Simulation summary

Task: estimate the HSE12+SOC result for Cd$_{4}$ZnGa (P4/mmm, No. 123).
Answer: volume 21 Å³/atom

Task: estimate the DFT-LDA result for Sb$_{3}$Se$_{2}$ (R$\bar{3}$m, No. 166) (-1.2% biaxial strain in the (0001) plane).
Answer: volume 26 Å³/atom

Task: estimate the r²SCAN+D3(BJ) result for 3R-molybdenum(IV) sulfide (R3m, No. 160) (-2% uniaxial strain along [1-100]).
Answer: volume 18 Å³/atom
Experimentally, unstrained MoS2 (R3m) has a volume of 17.68 Å³/atom (diffraction).

Q: What does HSE give for TaCo$_{3}$ (Fmmm, No. 69) (remark: doubtful)?
A: The volume is 13 Å³/atom.
As measured, TaCo3 (Pm-3m) has a volume of 12.36 Å³/atom (diffraction).

Task: estimate the rev-vdW-DF2 result for TaSnSe$_{2}$ (P$\bar{6}$m2, No. 187) (-0.75% uniaxial strain along [1-100]).
Answer: volume 24 Å³/atom

Q: What does PET-OMat-S (machine-learned potential) give for NiSnSb (R$\bar{3}$m, No. 166)?
A: The volume is 21 Å³/atom.

Q: What does PET-OMAD-S (machine-learned potential) give for Rb$_{2}$MgSiS$_{4}$ (I$\bar{4}$2m, No. 121)?
A: The volume is 25 Å³/atom.

Q: What does HSE give for SnPb3Ge4Si4 (P1)?
A: The volume is 27 Å³/atom.